First-principles data

* tetragonal CoFe4 (I4/m), (110)-oriented surface, 4.4 Å film: DFT (PBEsol) average DOS within approximately ±0.2 eV of the Fermi level 1.145 states/eV per atom, spin polarization near the Fermi level -66.29 %, max. atomic spin moment ms 2.885 Bohr magnetons
* monoclinic zirconium(IV) oxide, (001)-oriented surface, 10.4 Å film: r2SCAN meta-GGA electron affinity χ 3.3 eV [observed: ZrO2 (phase not stated): electron affinity 2.07 eV]
* WSSe (P-3m1): PBE+D3(BJ) length of lattice vector a 3.216 angstrom, length of lattice vector c 12.47 angstrom, D_calc 8.768 g/cm3, average nearest-neighbor distance ⟨dNN⟩ 2.452 angstrom, mean interlayer d-spacing 6.235 angstrom
* C15 YIr2 (Fd-3m): DFT (PBE) (remark: doubtful: the average over energy may be far from the value at the Fermi level itself, and can even change the other way) average DOS within approximately ±0.4 eV of the Fermi level 0.719 states/eV per atom
* monoclinic WGeSn (C2/m), (100)-oriented surface, 17.3 Å film: DFT (PBE) (remark: doubtful: it includes the strain energy of another functional's geometry) surface energy per unit area 0.8 J m-2
* monoclinic Bi5SbTe9 (Cm), nanosheet, 2 layers: r²SCAN+D3(BJ) (remark: doubtful) valence band maximum below the vacuum level 5.0 eV
* monoclinic LiAsSe2 (Cc), (010)-oriented surface, 5.4 Å film: DFT (PBEsol) valence band maximum below the vacuum level 5.3 eV
* trigonal SnGe6Si (P3m1): GFN1-xTB (tight binding) average DOS within approximately ±0.4 eV of the Fermi level 0.091 states/eV per atom
* rhombohedral CdPbSSe (R3m), antimony atom occupying a lead lattice site, 1 in 7: DFT (PBE) computed widest DOS gap near the Fermi level EF 0.993 eV, computed HOMO-LUMO energy gap ΔEHL 0.000 eV
* α′-Ag3In (Pm-3m): DFT (PBEsol) V/N 18 A^3/atom [observed: volume 17.79 Å³/atom (diffraction)]
* orthorhombic zirconium disulphide (Pca21), (100)-oriented surface, 9.6 Å film: HSE06 hybrid DFT electron affinity χ 2.7 eV
* Ga3Al2AsSb4 (Cm), (010) surface, 6.4 Å film: DFT (PBEsol) average nearest-neighbor distance ⟨dNN⟩ 2.577 angstrom, slab thickness between the outermost nuclei 4.900 angstrom, minimum interatomic distance 2.450 angstrom
* orthorhombic NiPdGe2 (Pmn21): r2SCAN meta-GGA length of lattice vector a 3.523 angstrom, length of lattice vector b 5.553 angstrom, length of lattice vector c 6.056 angstrom, D_calc 8.700 g/cm3, average nearest-neighbor distance ⟨dNN⟩ 2.413 angstrom, minimum interatomic distance 2.402 angstrom
* tetragonal MnCoFe2 (P4/mmm), (110)-oriented surface, 7.8 Å film: r2SCAN meta-GGA net spin moment 2.6 Bohr magnetons per atom
* monoclinic TaHfSe4 (P2/m): DFT-LDA average DOS within approximately ±0.2 eV of the Fermi level 0.367 states/eV per atom
* orthorhombic InAlPSb (Pmm2), neutral phosphorus antisite on the aluminum site, 32-atom cell: DFT (PBEsol) average outward displacement of the defect's nearest neighbors -0.008 angstrom, maximum displacement of a host atom from its unrelaxed position 0.240 angstrom